DFT results

DD-r2SCANH run on GaSSeTl (C2/m) finished: calculated E_g^dir = 1.475 eV
DD-r2SCANH run on CdNa2O4Sn (I-4) finished: calculated E_g^dir = 4.537 eV
BEEF-vdW run on N2O2Pt (R-3m), +1.5% biaxial strain in the (0001) plane finished: calculated E_g^dir = 1.984 eV
hybrid DFT (HSE06) run on ordered Ga0.25Al0.75N (P3m1), +1.2% uniaxial strain along [0001] finished: calculated E_g^dir = 4.594 eV; vs measured: Ga0.25Al0.75N (alloy, wurtzite, P63mc): band gap 5.25 eV (film, 300 K, deep-UV photoluminescence)
DFT (r2SCAN) run on InAl4P5 (R3m), at 4.5 GPa finished: calculated E_g^dir = 2.550 eV
HISS+SOC run on AgCaLaTe3 (P2_1/m) finished: calculated E_g^dir = 1.532 eV
DFT-PBEsol run on cadmium cyanamide (R-3m), -0.8% biaxial strain in the (11-20) plane finished: calculated E_g^dir = 2.402 eV
DFT-PBEsol run on ordered Mg0.75Cd0.25O (Imm2) finished: calculated E_g^dir = 1.984 eV
DFT (LDA) run on Ba2H2Se (I4/mmm) finished: calculated E_g^dir = 2.105 eV
DFT-PBEsol run on indium tantalate (Cmmm), +4.5% biaxial strain in the (001) plane, other dimensions held finished: calculated E_g^dir = 2.147 eV
DD-r2SCANH run on MoSTe (Cm), +3% uniaxial strain along [010] finished: calculated E_g^dir = 1.426 eV
DFT (r2SCAN) run on ordered CdSe0.5Te0.5 (I-42d), at 2 GPa finished: calculated E_g^dir = 1.144 eV
hybrid DFT (HSE06) run on CuI2Rb3 (Immm) finished: calculated E_g^dir = 2.723 eV
hybrid DFT (HSE06) run on magnesium silicide (Fm-3m) finished: calculated E_g^dir = 2.606 eV; vs measured: smallest direct gap 2.1 eV (fluorite, Γ15 to Γ1 transition, from optical spectra)
GW (G0W0@PBE) run on CsRbHCl (R3m) finished: calculated E_g^dir = 5.734 eV
hybrid DFT (HSE06) run on BaCaFP (P4/nmm) finished: calculated E_g^dir = 2.545 eV
TASK run on AlB2N2P (I-4m2), +1.5% uniaxial strain along [001] finished: calculated E_g^dir = 1.814 eV
r2SCAN+rVV10 run on CdMg2Te4Zn (Amm2) finished: calculated E_g^dir = 1.903 eV
hybrid DFT (HSE06) run on Al4As3B2P3 (P3m1) finished: calculated E_g^dir = 1.098 eV
hybrid DFT (HSE06) run on BaO8Se2Sr (R-3) finished: calculated E_g^dir = 6.150 eV, directional harmonic mean hole mass ⟨1/m_h*⟩⁻¹ = 2.792 mₑ, Voigt–Reuss–Hill shear modulus = 17.68 GPa, VRH Young's modulus = 46.23 GPa, elastic stiffness coefficient c11 = 67.12 GPa, elastic stiffness coefficient c12 = 35.93 GPa
RS-DDH run on Br2Cl4Rb2Zr (I4/mmm) finished: calculated E_g^dir = 5.708 eV; vs measured: Br2Cl4Rb2Zr (alloy, Fm-3m): optical gap 3.78 eV (optical band gap)
DFT-PBEsol run on Br2ISc (Cmcm) finished: calculated E_g^dir = 1.348 eV
hybrid DFT (HSE06) run on cadmium(II) sulfide (R3m), +1.5% biaxial strain in the (0001) plane finished: calculated E_g^dir = 2.098 eV, energy relative to the unstrained structure = 3.477 meV per atom, mean in-plane normal stress in the tension-positive convention = 1.444 GPa; vs measured: unstrained CdS (P63mc): band gap 2.53 eV (298 K)
PBE0-1/3 run on calcium peroxide (Immm) finished: calculated E_g^dir = 6.354 eV
hybrid DFT (HSE06) run on ordered In0.5Ga0.5S (P2_1/m) finished: calculated E_g^dir = 2.008 eV
LDA (VWN) run on K2MgS4Sn (I-42m) finished: calculated E_g^dir = 2.339 eV
hybrid DFT (HSE06) run on MgSSeZn (P-4m2), +2% biaxial strain in the (001) plane finished: calculated E_g^dir = 3.154 eV
rMS-RPBEl run on cubic calcium hexafluorozirconate (Fm-3m), +2.4% biaxial strain in the (001) plane, other dimensions held finished: calculated E_g^dir = 7.056 eV
AM05 run on BrClF2Pb2 (P4mm) finished: calculated E_g^dir = 2.940 eV
MS2 run on InAl4BP6 (P3m1) finished: calculated E_g^dir = 0.802 eV
HSE06+D3(BJ) run on alpha-arsenic(III) telluride finished: calculated E_g^dir = 0.869 eV; vs measured: band gap 1.0 eV (298 K)
hybrid DFT (HSE06) run on Sr2LiO2Br (R-3m) finished: calculated E_g^dir = 4.705 eV